Computed values

At the PBE+D3(BJ) level, a (11-20)-oriented ordered CdS<sub>0.5</sub>Se<sub>0.5</sub> surface (P3m1, #156) (4.3 Å thick) shows a conduction band minimum below the vacuum level of 3.8 eV.
At the DFT-PBE level, a neutral Se vacancy (13-fold site) in a sheet of SrHfSe<sub>6</sub> (periodic cell with 32 atoms) (remark: doubtful) shows a vacuum work function of 4.7 eV.
At the r2SCAN+D3(BJ) level, a (11-20)-oriented ordered ZnS<sub>0.5</sub>Te<sub>0.5</sub> surface (P3m1, #156) (6.1 Å thick) shows a valence band maximum below the vacuum level of 5.8 eV.
In the lab, NiFe (alloy, Fm-3m) shows an ordered moment of 2.6 μB (for Fe, neutron diffuse scattering). According to DFT-PBE, L10 NiFe (P4/mmm) has a DOS near E<sub>F</sub> (about ±0.2 eV) of 0.636 states/eV per atom, a Fermi-surface average of v<sub>F</sub> of 4.669 10⁵ m/s, a spin polarization near the Fermi level of -44.80 % and a largest local spin magnetic moment μ<sub>spin</sub> of 2.677 μ_B.
At the r2SCAN+rVV10 level, a neutral B antisite on the P site in AlBNP (P-6m2, #187) (periodic cell with 48 atoms) shows a total magnetic moment per cell of 0.053 μ_B and a largest local spin magnetic moment μ<sub>spin</sub> of 0.006 μ_B.
At the PET-OMat-S (machine-learned potential) level, a (101)-oriented collapsed tetragonal calcium iron arsenide surface (11.0 Å thick) shows a surface energy γ of 1.0 J m-2.
According to hybrid DFT (HSE06), K<sub>2</sub>NiAs<sub>2</sub> (Cmcm, #63) has a calculated VBM–CBM gap of 1.5 eV.
Experimentally, HfSiO4 (amorphous) has a band gap of 6.0 eV. At the PBE0@PBE level, HfSiO4 (I-4m2) shows a calculated VBM–CBM gap of 6.6 eV.